{"formula": "CsCl-type MgPd", "xc": "LDA", "formation enthalpy [eV atom⁻¹]": -0.73}
{"formula": "BTO", "sg": "Amm2", "case": "+3% (001) biaxial strain, out-of-plane dimension fixed", "xc": "LDA", "strain energy [meV atom⁻¹]": 26.05, "average in-plane stress (tensile positive) [GPa]": 10.55}
{"formula": "Cd2Zn3S3Se2", "sg": "R3m", "case": "+1.6% isotropic strain within the (0001) plane", "xc": "LDA", "ε_zz (z normal to the (0001) plane) [%]": -1.188}
{"formula": "Ti2CoAuP2", "sg": "Pmn21", "case": "same cell size and shape as Mn2CoAuP2", "xc": "r2SCAN+rVV10", "calculated VBM–CBM gap [eV]": 0.00}
{"formula": "Sr2HfSnO6", "sg": "P4/mmm", "xc": "LDA", "formation enthalpy [eV atom⁻¹]": -3.11}
{"formula": "InB2N3", "sg": "Cmc21", "case": "+0.75% isotropic strain within the (100) plane", "xc": "r²SCAN", "calculated E_g^dir [eV]": 1.146}
{"formula": "AlSc3N4", "sg": "Pmmm", "xc": "PET-OMat-S (machine-learned potential)", "formation enthalpy [eV atom⁻¹]": -1.71}
{"formula": "magnesium sulphide", "sg": "P63mc", "case": "P = 3 GPa", "xc": "HSE06@PBE", "calculated E_g^dir [eV]": 4.745}
{"formula": "CsRbBr2", "sg": "R-3m", "xc": "PET-MAD-S 1.6 (machine-learned potential)", "formation enthalpy [eV atom⁻¹]": -2.11}
{"formula": "CdSnO2", "sg": "P4/nmm", "case": "at 3 GPa", "xc": "SCAN", "calculated VBM–CBM gap [eV]": 0.00}
{"formula": "Ni3Fe", "sg": "I4/mmm", "case": "-0.75% [110] uniaxial strain", "xc": "GGA-PBE", "electronic density of states near the Fermi level (within about 0.2 eV) [states/eV per atom]": 1.014, "Fermi velocity averaged over the Fermi surface [10⁵ m/s]": 2.369, "degree of spin polarisation around E_F [%]": -68.42, "largest on-site spin moment [μB]": 2.821, "strain energy [meV atom⁻¹]": 0.540, "uniaxial stress σ (positive in tension) [GPa]": -1.998, "measured": "unstrained Ni3Fe (Pm-3m): ordered moment 3 μB (for Fe, ordered alloy, approximate value, neutron scattering)"}
{"formula": "Rb2Sn2O5", "sg": "P4/mmm", "case": "-1.2% [100] uniaxial strain", "xc": "SevenNet-0 (machine-learned potential)", "strain energy [meV atom⁻¹]": 0.448, "uniaxial stress σ (positive in tension) [GPa]": -0.707}
{"formula": "MgZn3O4", "sg": "I-42m", "case": "-1.2% isotropic strain within the (001) plane", "xc": "rigid-ion Morse (force field)", "strain energy [meV atom⁻¹]": 0.845, "average in-plane stress (tensile positive) [GPa]": -0.987}
{"formula": "ZrTi3O8", "sg": "Cm", "case": "+0.8% isotropic strain within the (100) plane", "xc": "r2SCAN+D3(BJ)-ATM", "strain energy [meV atom⁻¹]": 1.317, "average in-plane stress (tensile positive) [GPa]": 2.084}
{"formula": "Pd5NiTe6", "sg": "P-3m1", "xc": "GGA-PBE", "a-axis length [Å]": 4.183, "c-axis lattice parameter [Å]": 17.00, "density [g/cc]": 8.744, "mean nearest-neighbour (NN) spacing [Å]": 2.772, "minimum first-shell distance around Ni [Å]": 2.719, "longest Ni bond length in the first coordination shell [Å]": 2.722}
{"formula": "dyscrasite (Ag3Sb)", "sg": "Pmm2", "xc": "PET-OMat-S (machine-learned potential)", "formation enthalpy [eV atom⁻¹]": 0.06, "measured": "formation enthalpy 0.002928 eV/atom (powder, EMF of galvanic cells against temperature)"}